DFT results

At the r²SCAN level, Ti4VN5 [R-3m, rhombohedral] ((11-20) in-plane biaxial strain of +2.25%) shows a density of states within about 0.2 eV of the Fermi level of 0.483 states/eV per atom, an energy relative to the unstrained cell of 17.02 meV/atom and a mean in-plane stress, positive in tension of 13.00 GPa. At the GGA-PBEsol level, TiTaSiGe [Pmmm, orthorhombic] shows a density of states within about 0.2 eV of the Fermi level of 0.480 states/eV per atom. At the LDA level, YNb [Cm, monoclinic] (uniaxially strained by -3% along [100]) shows a density of states within about 0.2 eV of the Fermi level of 1.255 states/eV per atom. At the rSCAN level, MoReSTe3 [P3m1, trigonal] shows a density of states within about 0.2 eV of the Fermi level of 0.456 states/eV per atom. At the r²SCAN level, Fe2Mn [I4/mmm, tetragonal] shows a density of states within about 0.2 eV of the Fermi level of 1.163 states/eV per atom, a mean Fermi velocity of 2.868 10⁵ m/s, a spin polarisation near the Fermi level of 7.79 % and a largest spin moment on one atom of 2.632 μB. At the GGA-PBEsol level, Fe3Ni2 [Fmmm, orthorhombic] shows a density of states within about 0.2 eV of the Fermi level of 1.052 states/eV per atom, a spin polarisation near the Fermi level of -15.42 % and a largest spin moment on one atom of 2.402 μB. Experiment gives Fe0.6Ni0.4 (alloy, Fm-3m) an ordered moment of 2.44 μB (polycrystal, for Fe, 298 K, disordered, neutron scattering). At the GGA-PBEsol level, CoAl3 [Pm-3m, cubic] (uniaxially strained by +1.5% along [111]) shows a density of states within about 0.2 eV of the Fermi level of 0.374 states/eV per atom, a mean Fermi velocity of 5.458 10⁵ m/s and an energy relative to the unstrained cell of 1.578 meV/atom. At the r²SCAN level, TaNbCN [Pm, monoclinic] ((001) in-plane biaxial strain of +1%) shows a density of states within about 0.2 eV of the Fermi level of 0.529 states/eV per atom. According to WC, CdSnPAs [R3m, rhombohedral] (remark: doubtful) has a density of states within about 0.2 eV of the Fermi level of 0.094 states/eV per atom. According to r2SCAN+rVV10, rock-salt TaC [Fm-3m, cubic] has a density of states within about 0.2 eV of the Fermi level of 0.303 states/eV per atom and a mean Fermi velocity of 10.02 10⁵ m/s. According to revPBE+SOC, YAg3C [Pm-3m, cubic] has a density of states within about 0.2 eV of the Fermi level of 0.737 states/eV per atom. According to GGA-PBE, TiSi [Cmmm, orthorhombic] (+1.6% uniaxial deformation along [001], cell otherwise fixed) has a density of states within about 0.2 eV of the Fermi level of 0.597 states/eV per atom, an energy relative to the unstrained cell of 2.942 meV/atom and a uniaxial stress, positive in tension of 3.775 GPa. At the GGA-PBE level, fluorite-type CoSi2 (shear strain of +1.5% between the [001] and [110] directions) shows a density of states within about 0.2 eV of the Fermi level of 0.353 states/eV per atom, a mean Fermi velocity of 7.287 10⁵ m/s, an energy relative to the unstrained cell of 0.858 meV/atom and a shear stress of 1.421 GPa. At the optB88-vdW level, La2CoFeO6 [P4/mmm, tetragonal] shows a density of states within about 0.2 eV of the Fermi level of 0.566 states/eV per atom, a spin polarisation near the Fermi level of -68.60 % and a largest spin moment on one atom of 2.838 μB. At the GGA-PBE level, ZrPtP2Cl2 [P2/m] (remark: doubtful) shows a density of states within about 0.2 eV of the Fermi level of 0.295 states/eV per atom. According to r²SCAN, SrAl2Si2 [P-3m1] has a density of states within about 0.2 eV of the Fermi level of 0.088 states/eV per atom and a melting point of 1325 K. Measurements on it find a melting point of 1293 K (thermal analysis).